Simulation summary

## ScTiGe (space group P4/nmm)
DFT (r2SCAN) results
theoretical band gap: 0.00 eV

## Nb5Ru (space group P4/mmm)
HSE03 results
theoretical band gap: 0.00 eV

## ZrAl3-type Pd3In (space group I4/mmm), under biaxial strain of +2% in the (100) plane, other dimensions fixed
hybrid DFT (HSE06) results
theoretical band gap: 0.00 eV

## TiOsIrIn (space group F-43m)
hybrid DFT (HSE06) results
remark: doubtful
theoretical band gap: 0.43 eV

## BAs (space group R-3m), on the lattice of BP
hybrid DFT (HSE06) results
theoretical band gap: 1.03 eV
expt.: unstrained BAs (cubic (zinc blende), F-43m): band gap 1.82 eV (single crystal, 300 K, UV-visible absorption)

## AlGeSi6 (space group R3), fixed SnGeSi6 cell
hybrid DFT (HSE06) results
theoretical band gap: 0.00 eV

## Y3Zn2In (space group P4/mmm)
hybrid DFT (HSE06) results
theoretical band gap: 0.00 eV

## SrRu2SiP (space group I4mm)
DFT (LDA) results
theoretical band gap: 0.00 eV

## Pb2CdS2Se (space group Cm), biaxially strained by +1% in the (001) plane
hybrid DFT (HSE06) results
theoretical band gap: 1.41 eV

## TiW2RuN2 (space group Imm2)
DFT (PBEsol) results
theoretical band gap: 0.00 eV

## Ba2ScO3F (space group P4/nmm), uniaxial [001] strain of -2.4%
HSEsol results
theoretical band gap: 5.16 eV

## YTi3 (space group P63/mmc), fixed YZr3 cell
hybrid DFT (HSE06) results
theoretical band gap: 0.00 eV

## NbNi3 (space group Pm-3m)
AM05 results
theoretical band gap: 0.00 eV

## Ta3Ru (space group Pm-3n), fixed Mo3Ru cell
HSEsol+SOC results
theoretical band gap: 0.00 eV

## MgZr4Ag (space group P4/mmm), fixed MgZr4Cu cell
hybrid DFT (HSE06) results
theoretical band gap: 0.00 eV

## Ga3BNP3 (space group Cm)
hybrid DFT (HSE06) results
theoretical band gap: 0.29 eV

## Nb2Co (space group I4/mmm)
DFT (PBEsol) results
theoretical band gap: 0.00 eV

## Cs2PbSeSO8 (space group R3m)
evGW0@PBEsol results
theoretical band gap: 6.40 eV

## HfZr3V4Sn4 (space group Amm2)
HSE03 results
theoretical band gap: 0.00 eV

## MgRhZnGa (space group F-43m)
HSE12s results
theoretical band gap: 0.00 eV

## GaAl3As3Sb (space group P3m1)
hybrid DFT (HSE06) results
theoretical band gap: 0.90 eV

## MgLa2SnO6 (space group R-3)
DD-RSH-CAM results
theoretical band gap: 7.23 eV

## phase III KNO3, biaxially strained by +1% in the (10-10) plane
GW (G0W0@PBEsol) results
theoretical band gap: 7.07 eV

## Hf2CAl (space group R3m)
r2SCAN+rVV10 results
theoretical band gap: 0.00 eV

## TlGeGaF6 (space group P3), on the lattice of TlSnGaF6
DFT (PBEsol) results
theoretical band gap: 4.36 eV

## InAl3P2As2 (space group Amm2), +2.4% uniaxial strain along [100]
hybrid DFT (HSE06) results
theoretical band gap: 1.88 eV

## Zn6SeTe5 (space group Pmm2)
hybrid DFT (HSE06) results
theoretical band gap: 1.96 eV

## Sn2PbS2I2 (space group C2/m)
HISS results
theoretical band gap: 2.13 eV

## C6Br4O6Ru2 (space group C2/m)
DFT (LDA) results
theoretical band gap: 2.01 eV

## Y2SiBr2 (space group R-3m)
HSE06+D3(BJ) results
theoretical band gap: 0.41 eV

## Mg2Zn2SeTe3 (space group Cm)
B3LYP results
theoretical band gap: 2.54 eV

## AgMnAlTe3 (space group P1)
hybrid DFT (HSE06) results
theoretical band gap: 1.66 eV